{"compound": "Sc2CF2", "space_group": "No. 166", "system": "+2.25% (0001) biaxial strain, out-of-plane dimension fixed", "method": "PET-MAD-S 1.6+D3(BJ) (machine-learned potential)", "softest optical mode frequency at q = 0 (negative if unstable) [1/cm]": 167.3}
{"compound": "SrAgSb", "space_group": "No. 187", "expt.": "SrAgSb (P63/mmc): volume 27.93 Å³/atom (diffraction)", "method": "LDA", "mean atomic volume [Å^3/atom]": 27.1}
{"compound": "NbTi5C3N3", "space_group": "No. 99", "method": "GGA-PBEsol", "incompressibility [GPa]": 292}
{"compound": "HfZr3V4Sn4", "space_group": "Amm2", "method": "r²SCAN", "density ρ [g/cc]": 8.034, "mean nearest-neighbour (NN) spacing [Å]": 2.790, "unit-cell parameter a [Å]": 5.564, "lattice parameter b [Å]": 5.564, "lattice parameter c [Å]": 15.10, "mean Hf–neighbor distance (5 nearest neighbors) [Å]": 2.885}
{"compound": "La2AgGa3", "space_group": "No. 156", "system": "at 1.5 GPa", "method": "r²SCAN", "softest optical mode frequency at q = 0 (negative if unstable) [1/cm]": 88.75}
{"compound": "NbW2Mo2C5", "space_group": "P3m1", "method": "LDA", "remark": "doubtful: it includes the strain energy of another functional's geometry", "formation enthalpy [eV/atom]": -0.22}
{"compound": "Hg4Mg3Se2Te5", "space_group": "No. 160", "method": "revPBE0", "calculated band gap [eV]": 0.94}
{"compound": "cubic V3Si", "system": "ε_[110] = -1%, uniaxial", "method": "HSE", "average DOS within approximately ±0.2 eV of the Fermi level [states/eV per atom]": 0.913, "energy relative to the unstrained structure [meV per atom]": -1.909, "uniaxial normal stress (compression negative) [GPa]": 0.102}
{"compound": "TiIrCu", "space_group": "No. 63", "system": "in the unit cell of ZrIrCu", "method": "HSE", "softest optical mode frequency at q = 0 (negative if unstable) [1/cm]": 52.77}
{"compound": "In2Ga2AsP2Sb", "space_group": "No. 3", "method": "r²SCAN", "remark": "doubtful: the gap is so narrow that the bands may be inverted", "average electron effective mass [mₑ]": 0.04}
{"compound": "chalcopyrite AgGaS2", "space_group": "I-42d", "system": "+3% biaxial strain in the (110) plane", "method": "r²SCAN", "energy relative to the unstrained structure [meV per atom]": 12.61, "half-trace of the in-plane stress tensor (compression negative) [GPa]": 3.092}
{"compound": "CoNi5Al2", "space_group": "No. 139", "method": "r²SCAN", "average DOS within approximately ±0.4 eV of the Fermi level [states/eV per atom]": 0.673, "spin polarization near the Fermi level [%]": -59.43, "maximum zone-centre phonon frequency ω_max of the modelled cell [1/cm]": 367.8, "maximum spin magnetic moment on a single atom [μB]": 1.689, "alloy formation enthalpy from the Pm-3m parent compounds Ni3Al and Co3Al [meV per atom]": 18.62}